Crystal & Space group & Case & Method & Remark & Result & measured \\
\hline
Ba$_{2}$H$_{3}$Br & P$\bar{3}$m1 & +4.5% [11$\bar{2}$0]/[1$\bar{1}$00] shear strain & r2SCAN+D4 & - & ΔE vs. the undeformed cell 3.024 meV per atom; shear component of the stress tensor 0.996 GPa & - \\
MnAgZnIn & P4mm & -1.5% uniaxial strain along [110] & HSE06 & doubtful: it relaxed to a cell whose proportions differ from the given one's by over 8% & average volume per atom 17.8 Å3/atom & - \\
CdGeBr$_{6}$ & R$\bar{3}$ & - & r²SCAN & doubtful & ε$_{∞}$ (isotropic average) 5.532; direction-averaged n(0) 2.352 & - \\
BFCl2 & Cmcm & at 1.5 GPa & r2SCAN+D3(BJ) & - & computed bandgap 5.59 eV & - \\
La4N2S3 & C2/c & -3% uniaxial strain along [010] & r²SCAN & - & lowest q = 0 optical phonon frequency ν$_{opt}$ (minus sign if imaginary) 68.21 1/cm; ε$_{∞}$ (isotropic average) 6.307; direction-averaged n(0) 2.511 & - \\
ordered PbGe$_{0.25}$Sn$_{0.75}$ & Cmm2 & ε_[001] = +3.6%, uniaxial & HSE06 & - & computed bandgap 0.00 eV & - \\
LiNb3O8 & C2/c & - & r2SCAN+D3(BJ) & - & computed bandgap 3.37 eV & LiNb3O8 (P21/c): band gap 3.89 eV (powder, optical absorption edge) \\
FeB-type TiSi & - & -0.5% biaxial strain parallel to (001) & r²SCAN & - & longest Si–X distance (X = first-shell neighbor) 2.749 Å; strain along the (001) plane normal 0.249 % & - \\
Ta$_{2}$Co & I4/mcm & +2% biaxial strain parallel to (110) & PET-OMAD-S (machine-learned potential) & - & average volume per atom 15.3 Å3/atom & unstrained Ta2Co (I4/mcm): volume 15.49 Å³/atom (diffraction) \\
HfTi$_{2}$ZrN$_{4}$ & P3m1 & - & MACE-MPA-0 (machine-learned potential) & - & average volume per atom 10.7 Å3/atom & - \\
Pd$_{2}$B & I4/mcm & - & HSE06 & - & ΔH$_{f}$ -0.18 eV/atom & - \\
Sc$_{2}$ZnGa & Fm$\bar{3}$m & - & OFR2 & - & electronic density of states near the Fermi level (within about 0.2 eV) 0.639 states/eV per atom; mean carrier speed at the Fermi energy 3.309 10⁵ m/s & - \\